DFT results

Q: What does r2SCAN+D3(BJ)-ATM give for cubic CuAl₂O₄ (copper(II) aluminate) (Fd3̄m, No. 227) (remark: doubtful: the cell's symmetry or starting geometry may have kept it from a lower structure)?
A: The cell volume per atom is 9.3 A^3/atom.
Experiment gives it a volume of 9.40 Å³/atom (diffraction).

Task: estimate the PET-MAD-S 1.6 (machine-learned potential) result for tetragonal ordered Sn₀.₂₅Ge₀.₁₂₅Si₀.₆₂₅ (P4̄2m, No. 111) (+3% strain applied along the [110] axis).
Answer: cell volume per atom 24.2 A^3/atom

Task: estimate the rev-vdW-DF2 result for rhombohedral ZnTe (zinc telluride) (R3̄m, No. 166).
Answer: cell volume per atom 28.2 A^3/atom
Measurements on ZnTe (F-43m) find a volume of 28.08 Å³/atom (diffraction).

Task: estimate the PBEsol result for orthorhombic HfO₄Sn (Cmmm, No. 65) (-0.5% isotropic strain within the (001) plane).
Answer: cell volume per atom 12.2 A^3/atom

Task: estimate the r2SCAN result for cubic Ga₄InMgS₈ (F4̄3m, No. 216).
Answer: cell volume per atom 20.1 A^3/atom

Task: estimate the r2SCAN result for Ba3Sr2SnS6 (C2).
Answer: cell volume per atom 30.2 A^3/atom

Task: estimate the PBEsol result for monoclinic Ge₂Pb₂Sn (Cm, No. 8).
Answer: cell volume per atom 31.8 A^3/atom

Q: What does GAM give for hcp V (P63/mmc)?
A: The cell volume per atom is 13.9 A^3/atom.
As measured, V (Im-3m) has a volume of 13.86 Å³/atom (diffraction).

Q: What does HSE06 give for orthorhombic GeTa (Fdd2, No. 43)?
A: The cell volume per atom is 17.7 A^3/atom.

Task: estimate the PBEsol result for rhombohedral CdO₃Pb (R3̄, No. 148).
Answer: cell volume per atom 13.9 A^3/atom

Task: estimate the r2SCAN result for orthorhombic Ca₂NiPdZn (Imm2, No. 44) (+1.5% isotropic strain within the (001) plane).
Answer: cell volume per atom 20.4 A^3/atom

Task: estimate the HSE06 result for monoclinic Ba₂CuNiO₄ (C2/m, No. 12).
Answer: cell volume per atom 16.0 A^3/atom

Q: What does r2SCAN+SOC give for tetragonal As₂B₃InSb₂ (P4̄m2, No. 115)?
A: The cell volume per atom is 19.2 A^3/atom.

Q: What does PBEsol give for rhombohedral Ge₇SSe₅Te (R3m, No. 160)?
A: The cell volume per atom is 22.1 A^3/atom.

Task: estimate the r2SCAN result for monoclinic Cd₃Se₂Te₄Zn₃ (Cm, No. 8).
Answer: cell volume per atom 29.7 A^3/atom

Task: estimate the GFN1-xTB (tight binding) result for trigonal AlAsIn₂P₂ (P3m1, No. 156).
Answer: cell volume per atom 24.5 A^3/atom